Simulation summary

Crystal  Space group  System  measured  Theory  Mean atomic volume [A^3/atom]
NbVCSn  Pmm2  at 10 GPa  -  PBE  16
rock-salt SiC  Fm-3m  -  SiC (R3m): volume 10.35 Å³/atom (diffraction)  non-SCC DFTB (tight binding)  11